- ZnHg3Se4 (Amm2): vdW-DF3-opt2 formation energy per atom -0.20 eV/atom
- CsMgCuSe2 (Cmme, orthorhombic): DFT (r2SCAN) formation energy per atom -1.12 eV/atom
- Zn4GeSe5 (I4, tetragonal): DFT (r2SCAN) formation energy per atom -0.51 eV/atom
- TiW (Fd-3m, cubic): RPA@r²SCAN formation energy per atom 0.01 eV/atom
- ordered Ba0.5Sr0.5Mg2 (Imm2, orthorhombic): hybrid DFT (HSE06) (remark: doubtful: it includes the strain energy of another functional's geometry) formation energy per atom -0.05 eV/atom
- La2Zr2O7 (C2/m, monoclinic): TM formation energy per atom -3.43 eV/atom; vs expt.: La2Zr2O7 (Fd-3m): formation enthalpy = -4102 kJ/mol, or -3.865 eV/atom (powder, 298 K, high-temperature oxide melt drop solution calorimetry)
- SrGaP (P4/nmm, tetragonal): DFT (r2SCAN) formation energy per atom -0.81 eV/atom
- ordered PbSe0.6Te0.4 (C2/m, monoclinic): PET-OMAD-S (machine-learned potential) formation energy per atom -0.46 eV/atom
- ordered Cs0.4Li0.6At (C2/m, monoclinic): hybrid DFT (HSE06) formation energy per atom -1.58 eV/atom
- Rb2SrMgSb2 (P-4m2): optB88-vdW (remark: doubtful: it includes the strain energy of another functional's geometry) formation energy per atom -0.81 eV/atom
- Hf2AlN (R-3m, rhombohedral): DFT-LDA (remark: doubtful: it includes the strain energy of another functional's geometry) formation energy per atom -1.36 eV/atom
- Ti3Sn2S5Se5 (P3m1, trigonal): rVV10 formation energy per atom -0.87 eV/atom
- HfSc3Ga4Sb4 (I4mm, tetragonal): vdW-DF-cx (remark: doubtful: it includes the strain energy of another functional's geometry) formation energy per atom -0.51 eV/atom
- Mg4SnSSe4 (R3m, rhombohedral): DFT (r2SCAN) formation energy per atom -1.24 eV/atom
- ZrCoGe (P4/nmm): DFT (r2SCAN) formation energy per atom -0.66 eV/atom
- LaRu2SiP (I4mm, tetragonal): revTPSS formation energy per atom -1.01 eV/atom
- CuNi5B6 (Cm, monoclinic): DFT (r2SCAN) formation energy per atom -0.01 eV/atom
- TiTaNb2Ge2 (P4mm, tetragonal): DFT-LDA formation energy per atom -0.44 eV/atom
- AuBiO2 (C2/m): MACE-MPA-0 (machine-learned potential) formation energy per atom -0.84 eV/atom
- Ni3Ga2Ge (P-3m1, trigonal): DFT-LDA formation energy per atom -0.29 eV/atom
- MoIr2Cu (P4/mmm, tetragonal): DFT (r2SCAN) formation energy per atom -0.11 eV/atom
- In2S3 (C2/m, monoclinic): r²SCAN-L (remark: doubtful: it includes the strain energy of another functional's geometry) formation energy per atom -0.73 eV/atom; vs expt.: In2S3 (SOL-A): formation enthalpy = -85 kcal/mol (298 K)
- SrGa2 (P6/mmm, hexagonal): hybrid DFT (HSE06) (remark: doubtful: it includes the strain energy of another functional's geometry) formation energy per atom -0.53 eV/atom
- MgSc2O (R3m, rhombohedral): RPA@r²SCAN (remark: doubtful: it includes the strain energy of another functional's geometry) formation energy per atom -1.50 eV/atom
- ordered ZrSe1.5Te0.5 (P3m1, trigonal): r²SCAN+D3(BJ) formation energy per atom -1.44 eV/atom
- Hf2Ti3VN6 (P-3m1): DFT (r2SCAN) formation energy per atom -1.76 eV/atom
- Y2RhAuAl4 (Amm2, orthorhombic): MS0 formation energy per atom -0.88 eV/atom
- NaScMnCl6 (P312, trigonal): DFT-LDA (remark: doubtful: it includes the strain energy of another functional's geometry) formation energy per atom -1.92 eV/atom
- KSr2NSe (P4/mmm, tetragonal): DFT-LDA formation energy per atom -1.16 eV/atom
- Ti6Al2P (P-62m, hexagonal): DFT (PBEsol) formation energy per atom -0.59 eV/atom
- HgBe3S2Te2 (Cm, monoclinic): PET-OMat-S (machine-learned potential) formation energy per atom -0.53 eV/atom
- SnGeAs2 (I-42d): DFT (r2SCAN) (remark: doubtful: it relaxed to a cell whose proportions differ from the given one's by over 8%) formation energy per atom 0.16 eV/atom